Within DFT-PBE, B1 C1 Ca3 Mn7 (No. 164) is found to have a lattice constant a of 5.385 Å and a lattice constant c of 14.73 Å. In the lab, Fe1 S6 Ta3 (ordered 2s-NbS2 superstructure, P6322) shows a = 5.739, c = 12.289 Å (X-ray powder diffraction). Within DFT-PBE, Fe1 S6 Ta3 (No. 182) (spins ferromagnetic) is found to have a lattice constant a of 5.738 Å, a lattice constant c of 11.68 Å, a density of 7.888 g/cm³ and a mean distance to the nearest neighbour of 2.361 Å. ordered In<sub>1.25</sub>Al<sub>0.75</sub>NP (No. 156) (+3% biaxial strain in the (0001) plane) was studied in DFT-PBE, where its lattice constant a equals 3.859 Å, its lattice constant c equals 24.27 Å, its density equals 4.430 g/cm³, its mean distance to the nearest neighbour equals 2.236 Å, its shortest distance from In to its first shell of neighbours equals 2.182 Å and its longest distance from In to its first shell of neighbours equals 2.481 Å. In experiments on VIr (P4/mmm), a = 2.748, c = 3.651 Å (diffraction). Within DFT-PBEsol, tetragonal VIr is found to have a lattice constant a of 2.721 Å, a lattice constant c of 3.647 Å, a density of 14.96 g/cm³, a mean distance to the nearest neighbour of 2.651 Å, a shortest distance from V to its first shell of neighbours of 2.651 Å and a longest distance from V to its first shell of neighbours of 2.721 Å. Within PBE+U, Eu2 F6 Fe1 (No. 64) is found to have a lattice constant a of 17.04 Å, a lattice constant b of 5.847 Å and a lattice constant c of 5.838 Å. C1 Na6 Te1 (No. 187) was studied in DFT-PBEsol, where its lattice constant a equals 5.040 Å, its lattice constant c equals 9.095 Å, its density equals 2.304 g/cm³ and its mean distance to the nearest neighbour equals 2.692 Å. GaInSb2 (P3m1) (-2% biaxial strain in the (0001) plane) was studied in DFT (LDA), where its lattice constant a equals 4.321 Å, its lattice constant c equals 7.367 Å, its density equals 5.966 g/cm³, its mean distance to the nearest neighbour equals 2.653 Å, its shortest distance from Sb to its first shell of neighbours equals 2.624 Å and its longest distance from Sb to its first shell of neighbours equals 2.789 Å. Experimentally, unstrained InSb (sphalerite, F-43m) has a density of 5778 kg/m³. rocksalt indium monoantimonide (+0.5% uniaxial strain along [111]) was studied in DFT-PBEsol, where its lattice constant a equals 6.039 Å, its density equals 7.135 g/cm³, its mean distance to the nearest neighbour equals 3.019 Å, its shortest distance from In to its first shell of neighbours equals 3.019 Å, its longest distance from In to its first shell of neighbours equals 3.019 Å and its mean transverse strain equals -0.247 %. Measurements on unstrained ZnSiO3 (amorphous) find a density of 3.86 g/cm³ (glass). zinc metasilicate (No. 44) (-1% biaxial strain in the (010) plane) was studied in DFT-PBEsol, where its lattice constant a equals 2.724 Å, its lattice constant b equals 10.93 Å, its lattice constant c equals 5.809 Å, its density equals 5.432 g/cm³, its mean distance to the nearest neighbour equals 1.822 Å and its shortest distance from O to its first shell of neighbours equals 1.759 Å. Within DFT-r2SCAN, In5AlSb6 (P-4m2) (at 6 GPa) is found to have a lattice constant a of 4.440 Å, a lattice constant c of 18.78 Å, a density of 5.973 g/cm³, a mean distance to the nearest neighbour of 2.706 Å and a mean distance from the Sb site to its 4 nearest neighbours of 2.717 Å. As measured, unstrained Ti4AlN3 (P63/mmc) has a = 2.991, c = 23.396 Å (diffraction) and a density of 4.76 g/cm³ (theoretical density from lattice parameters). Ti<sub>4</sub>AlN<sub>3</sub> MAX phase (+3% biaxial strain in the (0001) plane) was studied in DFT-PBEsol, where its lattice constant a equals 3.053 Å, its lattice constant c equals 22.85 Å, its density equals 4.689 g/cm³, its mean distance to the nearest neighbour equals 2.190 Å, its shortest distance from Al to its first shell of neighbours equals 2.826 Å and its longest distance from Al to its first shell of neighbours equals 3.053 Å. When HgAl2S4 (I-4) at ambient pressure is measured, a = 5.488, c = 10.26 Å. When HgAl2S4 (tetragonal, chalcopyrite type, I-4) at ambient pressure is measured, the density is 4.11 g/cm³ (X-ray density). defect chalcopyrite HgAl<sub>2</sub>S<sub>4</sub> (at 2 GPa) was studied in DFT-PBEsol, where its lattice constant a equals 5.427 Å, its lattice constant c equals 10.09 Å, its density equals 4.276 g/cm³, its mean distance to the nearest neighbour equals 2.292 Å and its mean distance from the S site to its 3 nearest neighbours equals 2.344 Å. Within DFT-r2SCAN, TiNbAlC (P-6m2) (+1.6% biaxial strain in the (0001) plane) is found to have a lattice constant a of 3.118 Å, a lattice constant c of 13.72 Å, a density of 5.167 g/cm³, a mean distance to the nearest neighbour of 2.329 Å, a shortest distance from Nb to its first shell of neighbours of 2.205 Å and a longest distance from Nb to its first shell of neighbours of 2.205 Å. Within DFT-PBEsol, HfZrTi2Si4 (Pm) (+3% biaxial strain in the (010) plane) is found to have a lattice constant a of 5.274 Å, a lattice constant b of 3.610 Å, a lattice constant c of 6.868 Å, a density of 6.067 g/cm³, a mean distance to the nearest neighbour of 2.534 Å and a shortest distance from Zr to its first shell of neighbours of 2.714 Å. Within DFT-PBEsol, ordered In<sub>0.25</sub>Ga<sub>0.25</sub>Al<sub>0.5</sub>P (No. 160) (+0.75% uniaxial strain along [0001]) is found to have a lattice constant a of 3.925 Å, a lattice constant c of 77.79 Å, a density of 3.478 g/cm³, a mean distance to the nearest neighbour of 2.386 Å, a shortest distance from Al to its first shell of neighbours of 2.361 Å and a longest distance from Al to its first shell of neighbours of 2.392 Å. Within DFT-PBEsol, ordered Sr<sub>0.5</sub>Ca<sub>0.5</sub>TaO<sub>3</sub> (No. 123) (at 8 GPa) is found to have a lattice constant a of 3.956 Å, a lattice constant c of 7.911 Å, a density of 7.853 g/cm³, a mean distance to the nearest neighbour of 2.137 Å and a mean distance from the Ta site to its 6 nearest neighbours of 1.978 Å. O5 Sb1 Ta1 (No. 107) (at 3 GPa) was studied in DFT-PBE, where its lattice constant a equals 5.306 Å, its lattice constant c equals 9.124 Å, its density equals 4.949 g/cm³, its mean distance to the nearest neighbour equals 1.894 Å, its shortest distance from Ta to its first shell of neighbours equals 1.852 Å and its longest distance from Ta to its first shell of neighbours equals 1.926 Å. In the lab, unstrained MoC (hexagonal) shows a density of 9.06 g/cm³. Within DFT (LDA), molybdenum monocarbide (No. 156) (+3% biaxial strain in the (0001) plane) is found to have a lattice constant a of 3.610 Å, a lattice constant c of 20.93 Å, a density of 7.590 g/cm³, a mean distance to the nearest neighbour of 2.059 Å, a shortest distance from C to its first shell of neighbours of 2.021 Å and a longest distance from C to its first shell of neighbours of 2.174 Å. Co2 Fe3 Ni7 (No. 25) was studied in DFT-PBEsol, where its lattice constant a equals 3.479 Å, its lattice constant b equals 3.491 Å, its lattice constant c equals 10.46 Å, its density equals 9.106 g/cm³, its mean distance to the nearest neighbour equals 2.452 Å and its shortest distance from Fe to its first shell of neighbours equals 2.437 Å. Within DFT-PBEsol, Ba1 Hf1 N2 (No. 160) (+1.2% biaxial strain in the (0001) plane) is found to have a lattice constant a of 3.679 Å, a lattice constant c of 20.18 Å, a density of 7.242 g/cm³, a mean distance to the nearest neighbour of 2.135 Å, a shortest distance from Ba to its first shell of neighbours of 2.497 Å and a longest distance from Ba to its first shell of neighbours of 2.497 Å. Within DFT-r2SCAN, ordered Hf<sub>0.5</sub>Ti<sub>0.5</sub>C (No. 12) is found to have a lattice constant a of 10.54 Å, a lattice constant b of 3.183 Å, a lattice constant c of 5.504 Å, a density of 9.141 g/cm³, a mean distance to the nearest neighbour of 2.216 Å and a β of the conventional cell of 99.94 °. Within DFT-PBE, As2 Co3 Ho3 P1 (No. 109) is found to have a lattice constant a of 3.939 Å and a lattice constant c of 41.03 Å. Experimentally, MgPr4Co (F-43m) has a = 13.995 Å (X-ray diffraction). MgPr4Co (F-43m) was studied in DFT-PBE, where its lattice constant a equals 14.09 Å. When CdBr2 (R-3m) is measured, a = 3.95 Å and the density is 5.19 g/cm³ (298 K). CdCl2-type cadmium dibromide was studied in PBE+D3(BJ), where its lattice constant a equals 4.001 Å, its lattice constant c equals 18.86 Å, its density equals 5.188 g/cm³ and its mean distance to the nearest neighbour equals 2.798 Å.